Computed values

Formula, Space group, System, Theory, Remark, Result, measured
Al₂B₃N₅, Imm2, (001)-plane biaxial strain: -2%, PET-OMAD-S+D3(BJ) (machine-learned potential), -, mean phonon thermal conductivity κph at a temperature of 300 K 130.5 W m⁻¹ K⁻¹; Tr(κL)/3 at 300 K with zero isotopic mass variance 135.6 W m⁻¹ K⁻¹, -
MgMnC2O6, R-3, "-1.5% biaxial strain in the (10-10) plane, other dimensions held", r²SCAN, -, magnetic moment 0.50 μB/atom, -
ZnAlBO₄, I4̄, (001)-plane biaxial strain: +1.6%, DD-r²SCANH, -, calculated lowest direct bandgap 8.130 eV, -
In₅N₂PAs₂, Imm2, -, LDA, doubtful: it includes the strain energy of another functional's geometry, ΔEf -0.07 eV per atom, -
Rb₂SrMgBi₂, P4̄m2, -, PBEsol, -, atomic volume 40.3 Å³/atom, -
BeInAlSe₄, I4̄, -, PET-OMat-S (machine-learned potential), -, incompressibility 39 GPa, -
pyrite-type MgSe₂, -, -, r²SCAN+rVV10, -, atomic volume 22.2 Å³/atom, -
Ta₂HfSi₆, C222, -, LDA, -, atomic volume 14.5 Å³/atom, -
chalcopyrite magnesium silicon diphosphide, -, -, DD-r²SCANH, -, calculated Eg 2.15 eV, "band gap = 2.34 eV (chalcopyrite, UV-vis-NIR transmittance)"
Hg4Zn2S3Se3, P3m1, "-2.25% biaxial strain in the (0001) plane, other dimensions held", PET-OMAD-S (machine-learned potential), -, lowest optical phonon frequency at Γ (imaginary shown as negative) 11.96 cm-1, -
Y₂IrSi, Amm2, -, r²SCAN+rVV10, -, N(E) within ~0.2 eV of EF 0.627 states/eV per atom; average vF 3.358 10⁵ m/s, -
Ba3P2Se8, R-3m, -, HLE16, doubtful, direction-averaged optical dielectric constant 5.518; n∞ (orientational average) 2.349, -
BaCrF₆, R3̄m, under an applied pressure of 8 GPa, r²SCAN, -, spin polarization near the Fermi level 100 %; maximum local spin moment 1.763 μ_B, -
WCoPtNi, P-1, -, HSE06, -, calculated Eg 0.00 eV, -
TiV2CN2, Cm, -, HSE06, -, ΔEf -0.97 eV per atom, -
CdMg₂S₂Se, Cmc2₁, -, r²SCAN, -, atomic volume 24.6 Å³/atom, -